We ran DFT-HSE06 on Ag2RhF8 (C2/m, no. 12) and found that its sizes of the largest moments within atomic spheres (Rh) is 0.63 μB, its sizes of the largest moments within atomic spheres (Ag) is 0.60 μB and its sizes of the largest moments within atomic spheres (F) is 0.13 μB.

We ran DFT-HSE06 on MnFeF5 (C2/c) and found that its sizes of the largest moments within atomic spheres (Mn) is 4.16 μB, its sizes of the largest moments within atomic spheres (Fe) is 4.08 μB and its sizes of the largest moments within atomic spheres (F) is 0.11 μB.

We ran DFT-HSE06 on millerite (NiS) (R3m) and found that its sizes of the largest moments within atomic spheres (Ni) is 1.09 μB. Measurements on NiS (P63/mmc) find an ordered moment of 1.45 μB (powder, for Ni, 4.2 K, neutron diffraction).

We ran DFT-HSE06 on Tl2PbCrCl6 (P-1, no. 2) and found that its sizes of the largest moments within atomic spheres (Cr) is 3.44 μB.

When Ba2MnSi2O7 (C2/c, no. 15) is calculated with DFT-HSE06, the sizes of the largest moments within atomic spheres (Mn) is 4.06 μB. As measured, Ba2MnSi2O7 (P-421m) has an ordered moment of 4.1 μB (powder, for Mn, neutron diffraction at 0.53 TN).

When Fe2O2(TeO3) (P21/c, no. 14) is calculated with DFT-HSE06, the sizes of the largest moments within atomic spheres (Fe) is 4.00 μB and the sizes of the largest moments within atomic spheres (O) is 0.12 μB.

We ran DFT-HSE06 on SrAg3Ti4O12 (Im-3) and found that its sizes of the largest moments within atomic spheres (Ag) is 0.50 μB and its sizes of the largest moments within atomic spheres (O) is 0.11 μB.

When CaBiIrO6 (P-31c, no. 163) is calculated with DFT-HSE06, the sizes of the largest moments within atomic spheres (Ir) is 1.05 μB and the sizes of the largest moments within atomic spheres (O) is 0.22 μB.

We ran DFT-HSE06 on BaMgCo2F8 (P-1, no. 2) and found that its sizes of the largest moments within atomic spheres (Co) is 2.59 μB.

We ran DFT-HSE06 on Ba4Ir3O10 (P21/c, no. 14) and found that its sizes of the largest moments within atomic spheres (Ir) is 0.28 μB.

When Cu2V3(P5TeO20)(PO4) (P1, no. 1) is calculated with DFT-HSE06, the sizes of the largest moments within atomic spheres (V) is 1.54 μB and the sizes of the largest moments within atomic spheres (Cu) is 0.79 μB.

We ran DFT-HSE06 on Na2TlHgCl6 (R3, no. 146) and found that its sizes of the largest moments within atomic spheres (Tl) is 0.26 μB.

When Na6Ni3MnSb2O12 (P2, no. 3) is calculated with DFT-HSE06, the sizes of the largest moments within atomic spheres (Mn) is 4.25 μB and the sizes of the largest moments within atomic spheres (Ni) is 1.72 μB.

We ran DFT-HSE06 on VPO4 (Pnma, no. 62) and found that its sizes of the largest moments within atomic spheres (V) is 1.52 μB. Experiment gives VPO4 (Cmcm) an ordered moment of 0.8 μB (for V, at 2 K, by neutron diffraction, on a powder).

When NaNiAsO4 (R-3, no. 148) is calculated with DFT-HSE06, the sizes of the largest moments within atomic spheres (Ni) is 1.72 μB.

We ran DFT-HSE06 on CsRbAs (Pmma) and found that its sizes of the largest moments within atomic spheres (As) is 0.15 μB.